formula & space group & theory & remark & formation energy per atom [eV atom⁻¹] & observed \\
\hline
RbSb & P21/c & SevenNet-0 (machine-learned potential) & - & -0.4 & RbSb (P212121): formation enthalpy = -100 kJ/mol (298.15 K, National Bureau of Standards selected value) \\
Sn2PtS6 & R-3 & PET-OMat-S+D3(BJ) (machine-learned potential) & doubtful: it relaxed to a cell whose proportions differ from the given one's by over 8% & -0.6 & - \\